DFT results

CsKRb2Mg4P4 (I4mm), +2% biaxial strain in the (100) plane by evGW@r2SCAN → calculated E_g^dir 2.739 eV
tetragonal CaO2Sr (P4/mmm), under 4 GPa by DSH → calculated E_g^dir 6.458 eV
rhombohedral Al6Si5 (R-3c) by MS-B86bl → calculated E_g^dir 1.211 eV
monoclinic HNaTe (P2_1/m) by r2SCAN50+SOC → calculated E_g^dir 5.313 eV
trigonal S10Sn3Ti2 (P-3m1) by vdW-DF3-opt1 → calculated E_g^dir 0.574 eV
GaB2P3 (P3m1) by HSE06 → calculated E_g^dir 2.065 eV, hole effective mass (harmonic mean over directions) 0.279 m0
Pb2SeTe (P4/nmm), +2.4% biaxial strain in the (001) plane, other dimensions held by HISS → calculated E_g^dir 1.040 eV, average in-plane stress (σ_xx + σ_yy)/2 (tensile > 0) 2.712 GPa [expt.: unstrained PbSe0.5Te0.5 (alloy, Fm-3m): band gap 0.3 eV (300 K, optical gap)]
orthorhombic AgNaS (Cmme) by PBEsol+D3(BJ) (remark: doubtful: it relaxed to a cell whose proportions differ from the given one's by over 8%) → calculated E_g^dir 2.423 eV
Nb2Os3Sn2 (R3m) by B3LYP+SOC → calculated E_g^dir 1.648 eV
hexagonal Mg5O6Zn (P-6m2), under biaxial strain of +1% in the (11-20) plane by TASK → calculated E_g^dir 4.578 eV
monoclinic Pb6S5Se (C2/m) by PBEsol0 → calculated E_g^dir 1.194 eV
monoclinic Ba2O5Y2 (C2/m), uniaxial strain ε = -3% along [100] by optB86b-vdW → calculated E_g^dir 2.934 eV
monoclinic BiBrCaS2 (C2/m), under biaxial strain of +3% in the (010) plane by GW (G0W0@PBE) → calculated E_g^dir 3.296 eV
monoclinic Ca6Se3Te2 (C2/m) by N12-SX → calculated E_g^dir 1.085 eV
PbCdSn2Se4 (C2/m), +3% biaxial strain in the (010) plane, other dimensions held by vdW-DF-cx → calculated E_g^dir 0.893 eV
monoclinic F6LaRb3 (C2/m) by WC → calculated E_g^dir 6.015 eV
Zn3S2Te (P3m1), -1.5% biaxial strain in the (0001) plane, other dimensions held by PBEsol → calculated E_g^dir 0.194 eV
SiGe (P-4m2), +2% uniaxial strain along [100] by HSE12s → calculated E_g^dir 0.867 eV
cubic K2Te (potassium telluride) (Fm-3m), uniaxial strain ε = +4.5% along [001] by r²SCAN → calculated E_g^dir 2.553 eV
tetragonal As2BrIZn4 (I-4), under biaxial strain of +0.8% in the (100) plane by HSE06 → calculated E_g^dir 2.163 eV
cubic Ca6S8Sn (Fm-3m) by DD-RSH-CAM → calculated E_g^dir 2.977 eV
tetragonal GaInLi2Se4 (I-4), under 3 GPa by r2SCAN+D4 → calculated E_g^dir 2.578 eV
Ca4PNBr2 (P2/m) by r²SCAN → calculated E_g^dir 1.700 eV
gamma-indium monoselenide (R3m), under 4.5 GPa by HSE06+D3(BJ) → calculated E_g^dir 1.431 eV [expt.: InSe (rhombohedral, R3m) at ambient pressure: smallest direct gap 1.35 eV]
trigonal K3MoNaO8W (P3m1), uniaxial strain ε = +0.5% along [11-20] by HSE06 → calculated E_g^dir 6.361 eV, strain energy per atom 0.066 meV per atom, uniaxial stress σ (positive in tension) 0.203 GPa
Rb2Na2MgZn3As4 (Fmm2), at 4.5 GPa by DSH → calculated E_g^dir 1.571 eV
rhombohedral AlNaS2 (R3m) by M06-SX → calculated E_g^dir 4.267 eV
1T-tin diselenide, [11-20]–[0001] shear strain: +3.38% by r2SCAN+D3(BJ) → calculated E_g^dir 1.477 eV [expt.: unstrained SnSe2 (CdI2 type, P-3m1): smallest direct gap 1.97 eV (single crystal, 77 K, allowed direct transitions, optical absorption edge)]
trigonal Br6CsLiRbRh (P3m1), under biaxial strain of -1.5% in the (11-20) plane by AM05 → calculated E_g^dir 1.428 eV
Sn2Ge3S2Se3 (R3m), -2.25% uniaxial strain along [0001] by HSEsol → calculated E_g^dir 0.402 eV
ZnO (zinc oxide) by rSCAN → calculated E_g^dir 1.258 eV [expt.: band gap 3.2 eV (300 K)]
MgHg3S4 (I-42m) by r2SCAN0+SOC → calculated E_g^dir 2.221 eV